First-principles data

MgCoSn₂V₃(PO₄)₆ (P1) by hybrid DFT (HSE06) → computed minimum vertical gap between the valence and conduction bands 1.85 eV, computed energy gap including spin-orbit interaction 1.84 eV
LaAgMgFeO6 (Pc) by hybrid DFT (HSE06) → computed minimum vertical gap between the valence and conduction bands 1.37 eV
C₁₁H₁₀N₂O₆ (P1̄) by r²SCAN+rVV10 → computed minimum vertical gap between the valence and conduction bands 2.51 eV
Ca5MnN5 (Pbcm) by hybrid DFT (HSE06) → computed minimum vertical gap between the valence and conduction bands 2.26 eV
C₂₆H₃₄N₂O₄ (P1) by r²SCAN+rVV10 → computed minimum vertical gap between the valence and conduction bands 4.71 eV
TlSr2MnCl8 (P2/m) by hybrid DFT (HSE06) → computed minimum vertical gap between the valence and conduction bands 1.02 eV, computed energy gap including spin-orbit interaction 1.00 eV
β-CuGaO₂ by hybrid DFT (HSE06) → computed minimum vertical gap between the valence and conduction bands 1.75 eV, computed energy gap including spin-orbit interaction 1.54 eV; vs experiment: optical gap 1.47 eV (at an unstated temperature, by diffuse reflectance, on a powder)
LiNbO2 (R3m) by hybrid DFT (HSE06) → computed minimum vertical gap between the valence and conduction bands 2.45 eV, computed energy gap including spin-orbit interaction 2.39 eV
CuGaZrS3 (Cmcm) by DFT (r2SCAN) → computed minimum vertical gap between the valence and conduction bands 0.82 eV
NaLiPtO₃ (P2₁/m) by DFT (r2SCAN) → computed minimum vertical gap between the valence and conduction bands 2.15 eV, computed energy gap including spin-orbit interaction 1.90 eV
Tl2CdMnF6 (Fm-3m) by hybrid DFT (HSE06) → computed minimum vertical gap between the valence and conduction bands 3.49 eV, computed energy gap including spin-orbit interaction 3.25 eV
AuCrSe₄ (P2/m) by hybrid DFT (HSE06) → computed minimum vertical gap between the valence and conduction bands 1.38 eV, computed energy gap including spin-orbit interaction 0.60 eV